ordered TiTe0.25S0.75 (#187), +4.5% shear strain between [1-100] and [11-20] / DFT-r2SCAN / calculated E_gap: 0.0 eV
Pt2Pd (#164), on the lattice of PdNi2 / DFT-PBEsol / ρλ along the c-axis: 3.362 10⁻¹⁶ Ω m²
MnCd4Te5 (#44) / DFT-PBE / volume per atom: 35 Å³ per atom
VPtTe4 (P2/m) / DFT-r2SCAN (remark: doubtful: it includes the strain energy of another functional's geometry) / ΔHf: -0.4 eV per atom
Nb3AsP2 (#8), Cm order with 50% unlike pairs / DFT-r2SCAN / calculated E_gap: 0.0 eV
Rh2Au2CSe (P4mm) / rev-vdW-DF2 (remark: doubtful) / density of states within about 0.2 eV of the Fermi energy: 0.383 states/eV per atom
GaSc5Y2N8 (#123), -2% biaxial strain in the (001) plane / DFT-PBEsol / cell parameter a: 4.496 angstrom / c lattice constant: 9.108 angstrom / mass per unit volume: 5.270 g/cc / average nearest-neighbor distance ⟨dNN⟩: 2.228 angstrom / min. Sc–1NN distance: 2.217 angstrom / longest Sc bond length in the first coordination shell: 2.303 angstrom
ilmenite AgSbO3 / DFT-PBE / volume per atom: 14 Å³ per atom [experiment: AgSbO3 (Fd-3m): volume = 13.44 Å³/atom (298 K, diffraction)]
SnRuSr2O6 (#123) / DFT-HSE06 / maximum local spin moment: 1.478 μ_B
Al4N3P (Pm), +1.5% biaxial strain in the (001) plane / optB88-vdW / calculated E_gap: 0.7 eV
SnAg (#187) / DFT-PBEsol / volume per atom: 21 Å³ per atom
Fe2LiNaP2 (#99), -1% biaxial strain in the (001) plane / revPBE / calculated E_gap: 0.0 eV
S (#152) / PBEsol+D3 / electron effective mass: 1.12 mₑ
WC-type NbN / PW91 / volume per atom: 11 Å³ per atom [experiment: volume = 10.44 Å³/atom (diffraction)]
VTaS5 (#6) / DFT-PBE / ΔHf: -0.5 eV per atom
HgMoTa2 (#225), at 4 GPa / DFT (LDA) (remark: without LO-TO splitting) / highest phonon wavenumber at q = 0 (without LO–TO splitting): 195 cm⁻¹
NbPb2ScO6 (#38) / DFT-PBE / longest Pb bond length in the first coordination shell: 2.468 angstrom
CrS2 (P-3m1) / rev-vdW-DF2 / density of states within about 0.2 eV of the Fermi energy: 0.663 states/eV per atom / mean carrier speed at the Fermi energy: 2.687 10⁵ m/s / spin polarisation in the vicinity of the Fermi level: 85.73 % / maximum local spin moment: 2.298 μ_B
Pt3Pd (#47) / DFT-PBEsol / ΔHf: 0.0 eV per atom
Ge3Si5 (Pmm2), +1.5% biaxial strain in the (001) plane / GFN1-xTB (tight binding) / strain energy per atom: 3.715 meV atom⁻¹ / average in-plane stress (tensile positive): 1.706 GPa
In2Ge2O7 (#227), at 4.5 GPa / PBE0@PBE / calculated E_gap: 4.0 eV [experiment: In2Ge2O7 (C2/m) at ambient pressure: band gap = 4.43 eV]
BeZnS2 (P-6m2) / MACE-MPA-0 (machine-learned potential) / volume per atom: 18 Å³ per atom
TaNbN2 (P-6m2) / revPBE / density of states within about 0.2 eV of the Fermi energy: 0.191 states/eV per atom / mean carrier speed at the Fermi energy: 4.363 10⁵ m/s
NiPdFe6 (#123) / DFT (LDA) / density of states within about 0.2 eV of the Fermi energy: 1.037 states/eV per atom / spin polarisation in the vicinity of the Fermi level: -59.51 % / maximum local spin moment: 2.661 μ_B